Calculated properties

Formula & Symmetry & Case & Theory & Remark & Result & expt. \\
\hline
rhombohedral CuScO2 & R3m & - & SevenNet-0 (machine-learned potential) & - & average volume per atom 13.3 Å3/atom & CuScO2 (P63/mmc): volume 12.74 Å³/atom (290 K, diffraction) \\
Pb2SrHfO6 & Fm-3m & - & DFT-r2SCAN & doubtful: it includes the strain energy of another functional's geometry & E_form -1.81 eV/atom & - \\
trigonal In2GaAsSb2 & P3m1 & - & PBE+D3(BJ) & - & E_form -0.10 eV/atom & - \\
SiGe & P63/mmc & - & revPBE & - & E_form 0.37 eV/atom & - \\
trigonal NbSiC2 & P3m1 & at 8 GPa & DFT (LDA) & doubtful: the average over energy may be far from the value at the Fermi level itself, and can even change the other way & D(E) averaged from about 0.4 eV below to about 0.4 eV above EF 0.263 states/eV per atom & - \\
CsCl-type ScAg & - & - & DFT-PBEsol & - & crystal density 6.557 g cm⁻³; average nearest-neighbor distance ⟨dNN⟩ 2.929 angstrom; unit cell dimension a 3.382 angstrom; average Sc-site bond length (8 nearest neighbors) 2.929 angstrom & a = 3.412 Å (CsCl type, 298 K) \\
tetragonal ZnGaAlSe4 & I-4 & - & LAK & - & average volume per atom 25.2 Å3/atom & - \\
Cu2O & Pn-3m & +2.4% biaxial strain in the (110) plane, other dimensions held & GW (G0W0 from LDA) & - & computed direct band gap 1.281 eV & unstrained Cu2O (Pn-3m): band gap 2.17 eV \\
trigonal ordered Mg0.5Zn0.5O & P3m1 & -1% uniaxial strain along [0001] & DFT-PBEsol & - & energy relative to the unstrained structure 0.418 meV atom⁻¹; axial stress under uniaxial loading (tensile positive) -1.046 GPa & - \\
low cristobalite (SiO2) & - & -0.5% uniaxial strain along [001] & SevenNet-0 (machine-learned potential) & without LO-TO splitting & top zone-centre optical mode 1165 cm^-1 & unstrained SiO2 (P41212): highest zone-centre phonon 1196 cm⁻¹ (powder, infrared spectroscopy) \\
rock-salt GaN & Fm-3m & - & PET-OMAD-S+D3(BJ) (machine-learned potential) & - & average volume per atom 9.2 Å3/atom & GaN (P63mc): volume 11.52 Å³/atom (diffraction) \\
L12 PdNi3 & - & - & DFT-PBEsol & - & magnetic moment per atom 0.61 Bohr magnetons per atom & Ni0.75Pd0.25 (alloy, Fm-3m): saturation moment per atom 0.59 μB \\